First-principles data

[PBE+D3] Pb₄(BO₃)₂(SO₄) (P2₁/c, monoclinic): average volume per atom = 14.9 Å³/atom; vs expt.: volume 14.55 Å³/atom (294 K, diffraction)
[r²SCAN+rVV10] 312 MAX phase Ti₃GeC₂: average volume per atom = 12.2 Å³/atom
[MACE-MPA-0 (a learned potential that was trained on PBE), at its own relaxed structure and not DFT's] zincblende GaAs: average volume per atom = 23.6 Å³/atom; vs expt.: volume 22.59 Å³/atom (diffraction)
[optB88-vdW] half-Heusler HoNiSb: average volume per atom = 21.1 Å³/atom; vs expt.: volume 20.74 Å³/atom (diffraction)
[B3LYP] perovskite KCoF₃: average volume per atom = 13.9 Å³/atom; vs expt.: volume 13.49 Å³/atom (diffraction)
[B3LYP] ICl (P2₁/c, monoclinic) (remark: it relaxed far from the starting structure): average volume per atom = 118.0 Å³/atom; vs expt.: volume 35.72 Å³/atom (diffraction)
[r²SCANh] α-MnMoO₄: average volume per atom = 14.2 Å³/atom; vs expt.: volume 14.23 Å³/atom (diffraction)
[LAK] Ba₃Ta₂Se₉ (P2₁/c, monoclinic): average volume per atom = 30.8 Å³/atom; vs expt.: volume 28.37 Å³/atom (273 K, diffraction)
[HSE06] Ba3GeS5 (Pnma): average volume per atom = 28.0 Å³/atom; vs expt.: volume 27.49 Å³/atom (296 K, diffraction)
[BLYP] ZnWO4 (P2/c): average volume per atom = 11.8 Å³/atom; vs expt.: volume 11.07 Å³/atom (293 K, diffraction)
[B3LYP] RbSb (P212121): average volume per atom = 46.6 Å³/atom; vs expt.: volume 42.17 Å³/atom (diffraction)
[HSEsol] cubic Laves phase NdIr₂: average volume per atom = 18.0 Å³/atom; vs expt.: volume 18.33 Å³/atom (diffraction)
[rev-vdW-DF2] alpha-Na₂B₄O₇ (P-1, triclinic): average volume per atom = 11.3 Å³/atom; vs expt.: volume 10.13 Å³/atom (diffraction)
[GGA-PBE] NaMgF3 (Pnma): average volume per atom = 11.8 Å³/atom; vs expt.: volume 11.29 Å³/atom (diffraction)
[HSE06+D3] KCu₃S₂ (C2/m, monoclinic): average volume per atom = 16.8 Å³/atom; vs expt.: volume 18.23 Å³/atom (diffraction)
[r²SCAN+D3] Ba₃NiTa₂O₉ (P-3m1, trigonal): average volume per atom = 13.4 Å³/atom; vs expt.: volume 13.53 Å³/atom (diffraction)
[r²SCAN-L] Ba3Zr2S7 (P42/mnm): average volume per atom = 26.7 Å³/atom; vs expt.: volume 26.32 Å³/atom (153 K, diffraction)
[revPBE+D3] RuIn₃ (P4₂/mnm, tetragonal): average volume per atom = 22.2 Å³/atom
[HSE06] ZnSeO3 (Pbca): average volume per atom = 13.8 Å³/atom; vs expt.: volume 13.40 Å³/atom (diffraction)
[HSEsol] Ir₂S₃ (Pbcn, orthorhombic): average volume per atom = 15.2 Å³/atom
[PET-OMATPES (a learned potential that was trained on r²SCAN), at its own relaxed structure and not DFT's] otavite (CdCO3) (R-3c): average volume per atom = 11.5 Å³/atom; vs expt.: volume 11.39 Å³/atom (diffraction)
[r²SCAN] C (Fd-3m): average volume per atom = 5.6 Å³/atom; vs expt.: volume 5.67 Å³/atom (323 K, diffraction)
[vdW-DF2] In₄Se₃ (Pnnm, orthorhombic): average volume per atom = 33.1 Å³/atom
[HSE06+D3] BaGd₂ZnO₅ (Pnma, orthorhombic): average volume per atom = 13.8 Å³/atom; vs expt.: volume 14.36 Å³/atom (diffraction)
[r²SCAN+rVV10, at 300 K with vibrations] rhombohedral Sb (R-3m, rhombohedral): average volume per atom = 31.0 Å³/atom; vs expt.: volume 30.21 Å³/atom (299 K, diffraction)
[RPBE] CsYZnSe3 (Cmcm): average volume per atom = 33.3 Å³/atom; vs expt.: volume 29.82 Å³/atom (153 K, diffraction)
[HSE06+D3] hexagonal Laves phase ZrAl₂: average volume per atom = 16.7 Å³/atom
[LDA] ThCr2Si2-type LaPd₂As₂: average volume per atom = 18.6 Å³/atom
[AM05] BeSO₄ (I-4, tetragonal): average volume per atom = 12.3 Å³/atom; vs expt.: volume 11.59 Å³/atom (diffraction)
[r²SCAN+D4] Ag₂In₂GeSe₆ (Cc, monoclinic): average volume per atom = 26.3 Å³/atom; vs expt.: volume 25.76 Å³/atom (diffraction)
[revPBE] defect chalcopyrite HgIn₂Te₄ (I-4, tetragonal): average volume per atom = 39.1 Å³/atom; vs expt.: volume 33.81 Å³/atom (diffraction)
[HSE06+D3] K₂AgVS₄ (Fddd, orthorhombic): average volume per atom = 24.1 Å³/atom; vs expt.: volume 26.18 Å³/atom (diffraction)